Shear modulus: theory against experiment

rock-salt YS (Fm-3m)
- calculated, DFT-PBEsol: 47.59 GPa
- calculated, DFT-PBE: 43.61 GPa
- calculated, hybrid DFT (HSE06): 44.13 GPa
- experiment: 48.88 GPa (NaCl type, polycrystal)

ZrBe13 (Fm-3c)
- calculated, DFT (r2SCAN): 141 GPa
- experiment: 131 GPa (D2_3)

antifluorite Mg2Pb
- calculated, DFT-PBEsol: 22.76 GPa
- calculated, PBE0: 32.2 GPa
- calculated, DFT (LDA): 26.05 GPa
- experiment: 28.3 GPa

MgSiO3 (Pbcn)
- calculated, DFT (r2SCAN): 70 GPa
- experiment: 63 GPa (protoenstatite, 298 K, isotropic average)

hcp Sc (P63/mmc)
- calculated, PBE0: 43.8 GPa
- calculated, DFT-PBE: 31.77 GPa
- calculated, revPBE+D3: 36 GPa
- experiment: 29.7 GPa (α)
- experiment: 29.1 GPa (α, close-packed hexagonal, 300 K)
- experiment: 29.4 GPa (298 K)

Pt (Fm-3m)
- calculated, DFT-PBEsol: 66.43 GPa
- calculated, DFT-PBE: 55.48 GPa
- calculated, DFT (LDA): 69.85 GPa
- experiment: 64 GPa (fcc)

rock-salt ZrN (Fm-3m)
- calculated, r2SCAN+D3(BJ)-ATM: 162.5 GPa
- calculated, PBE0: 165 GPa
- calculated, DFT (LDA): 167.5 GPa
- experiment: 153 GPa (rock salt, average shear modulus)
- experiment: 160 GPa
- experiment: 157 GPa (cubic rocksalt)
- experiment: 159 GPa (NaCl type)

Sm2Zr2O7 (Fd-3m)
- calculated, DFT (r2SCAN): 96 GPa
- experiment: 91 GPa (ultrasonic pulse-echo)

Ca5Ga2Sb6 (Pbam)
- calculated, r2SCAN+rVV10: 27.1 GPa
- experiment: 23.5 GPa (speed of sound)

α-Mg2SiO4
- calculated, DFT (LDA): 83.5 GPa
- calculated, PBE0: 81.4 GPa
- calculated, DFT-PBEsol: 77 GPa
- experiment: 81.1 GPa (α, olivine, ultrasonic)

C40 TaSi2
- calculated, DFT-PBE: 143.4 GPa
- calculated, r2SCAN+rVV10: 160 GPa
- calculated, DFT (r2SCAN): 157 GPa
- experiment: 151 GPa (295 K, resonant ultrasound spectroscopy)

zinc-blende AlSb
- calculated, DFT-PBE: 28.95 GPa
- calculated, hybrid DFT (HSE06): 32.75 GPa
- calculated, DFT-PBEsol: 28.8 GPa
- experiment: 31.9 GPa
- experiment: 32.5 GPa (isotropic average)